formula	space group	system	theory	remark	atomic volume [Å3/atom]	expt.
Cu<sub>2</sub>ZnSnS<sub>2</sub>Te<sub>2</sub>	#42	P = 4 GPa	r²SCAN+SOC	-	22.7	-
tetragonal molybdenum dioxide	-	-	GGA-PBEsol	-	11.2	volume = 11.02 Å³/atom (diffraction)
V2InN	P63/mmc	-	OFR2	-	12.9	-
AgSi2P3	Imm2	-	vdW-DF-cx	-	19.7	-
MgTiRuIr	F-43m	+2% biaxial strain in the (111) plane	GGA-PBEsol	-	14.7	-
C49 titanium disilicide	-	-1% (100) biaxial strain	AM05	-	13.6	unstrained TiSi2 (Fddd): volume = 14.14 Å³/atom (diffraction)
Sc<sub>3</sub>RuAg<sub>2</sub>	#123	-	HSE	-	18.9	-
Sr<sub>8</sub>CoIrAu<sub>2</sub>	#139	-	r²SCAN	doubtful: the cell isn't fully relaxed	35.6	-